Calculated properties

We ran r2SCAN meta-GGA on Y2Be2ZrO7 (C2/c) and found that its shear modulus is 74 GPa and its Young's modulus is 191 GPa. We ran r2SCAN+rVV10 on Sr2RuIO6 (P-1) and found that its density is 5.39 g/cm³, its energy above competing phases is 37 meV/atom, its cohesive energy is 4.82 eV/atom and its states at Fermi level is 0.10 per eV per atom. When Cs3As7 (F-43m) is calculated with HSE06 hybrid DFT, the calculated band gap is 1.8 eV. We ran r2SCAN meta-GGA on a (112) slab of FeThN2 (P4/mmm) and found that its surface energy is 1.6 J/m2. We ran r2SCAN+U on Ni2Ge3O8 (R-3m) and found that its density is 5.48 g/cm³. We ran r2SCAN meta-GGA on CaRu2Se5 (Pmn21) and found that its calculated least direct gap is 0.82 eV. When Cu3In2Sb4 (P4/mmm) is calculated with r2SCAN+rVV10, the density is 7.55 g/cm³, the energy above competing phases is 219 meV/atom, the cohesive energy is 3.08 eV/atom and the states at Fermi level is 0.45 per eV per atom. We ran the learned potential PET-MAD, at its own relaxed structure and not DFT's on Ba2Ag3Au6 (R-3c) and found that its volume in a learned potential, at its own relaxed structure is 23.26 Å³ per atom, its formation energy in a learned potential, at its own relaxed structures is -0.446 eV per atom and its energy above rivals in a learned potential, at its own relaxed structures is 31 meV per atom. When Mg2CoPd (Fm-3m) is calculated with r2SCAN meta-GGA, the volume is 15 Å³/atom. When a (210) slab of Hf2Si (dihafnium silicide) (Pnma) is calculated with r2SCAN meta-GGA, the work function is 4.1 eV. When Sc2SnO5 (P-1) is calculated with r2SCAN+rVV10, the density is 5.16 g/cm³, the energy above competing phases is 43 meV/atom and the cohesive energy is 6.40 eV/atom. We ran r2SCAN meta-GGA on In4WO5 (P-3m1) and found that its formation energy is -1.3 eV/atom. When BiCuNi2O6 (Pnnm) is calculated with r2SCAN+U+rVV10, the calculated band gap is 0.7 eV. When Nb2VS4 (Pbcn) is calculated with HSE06 hybrid DFT, the calculated least direct gap is 0.43 eV. We ran HSE06 hybrid DFT on Ca5P8 (C2/m) and found that its calculated least direct gap is 1.91 eV. When LaAg5In2 (P1) is calculated with r2SCAN meta-GGA, the density is 8.86 g/cm³, the energy above competing phases is 13 meV/atom, the cohesive energy is 3.13 eV/atom and the states at Fermi level is 0.42 per eV per atom. When AlTiS3 (P2/c) is calculated with r2SCAN+rVV10, the density is 2.90 g/cm³, the cohesive energy is 4.96 eV/atom and the states at Fermi level is 0.277 per eV per atom. We ran r2SCAN+rVV10 on MgSnSe (P4/nmm) and found that its formation energy is -0.9 eV/atom. When TiRuO4 (P-421m) is calculated with r2SCAN meta-GGA, the density is 5.63 g/cm³, the energy above competing phases is 17 meV/atom, the cohesive energy is 5.97 eV/atom and the states at Fermi level is 0.20 per eV per atom. When MnRuO3(SO4) (P-3) is calculated with r2SCAN+U+rVV10 (remark: the magnetic order is undecided), the magnetic moment is 0.1 μB/atom. We ran r2SCAN meta-GGA on LiPt2H7 (I4/mmm) and found that its volume is 9 Å³/atom. When MoMn4C2 (P21) is calculated with r2SCAN meta-GGA, the formation energy is 0.0 eV/atom. When Sb3Te7 (R-3m) is calculated with r2SCAN+rVV10, the magnetic moment is 0.0 μB/atom. We ran r2SCAN meta-GGA on La2Fe5Ir12 (R-3m) (remark: the magnetic order is undecided) and found that its largest atomic moment is 3.22 μB, its magnetisation is 0.20 T, its size of the spin polarisation at Fermi level is 0.00 % and its lead of parallel spins over the best other order is -30 meV per magnetic atom. When Ca2SiS4 (calcium thiosilicate) (Pnma) is calculated with r2SCANh, the calculated least direct gap is 4.22 eV, the density is 2.27 g/cm³ and the energy above competing phases is -42 meV/atom. When CuCd3O4 (P-4m2) is calculated with r2SCAN+U, the largest atomic moment is 0.63 μB, the magnetisation is 0.00 T and the lead of parallel spins over the best other order is -12 meV per magnetic atom. When Ag2MgO2 (Ibam) is calculated with r2SCAN meta-GGA, the volume is 17 Å³/atom. We ran r2SCAN meta-GGA on LiNbRu2 (Fm-3m) and found that its shear modulus is 62 GPa and its Young's modulus is 167 GPa. We ran B3LYP on delafossite CuTaN2 (R-3m) and found that its calculated least direct gap is 2.27 eV, its calculated band gap with spin-orbit coupling is 1.92 eV, its density is 8.86 g/cm³ and its energy above competing phases is 125 meV/atom. Measurements on it find an optical gap of 1.5 eV (powder, diffuse reflectance). When MnIrB (Pm) is calculated with r2SCAN meta-GGA, the largest atomic moment is 3.61 μB, the magnetisation is 0.16 T, the size of the spin polarisation at Fermi level is 18 % and the lead of parallel spins over the best other order is -138 meV per magnetic atom. When Cs12Ag2S5 (I4/mmm) is calculated with r2SCAN meta-GGA, the density is 3.85 g/cm³, the energy above competing phases is 37 meV/atom and the cohesive energy is 2.44 eV/atom. When NiCuAu2 (P4/mmm) is calculated with r2SCAN meta-GGA, the calculated band gap is 0.0 eV.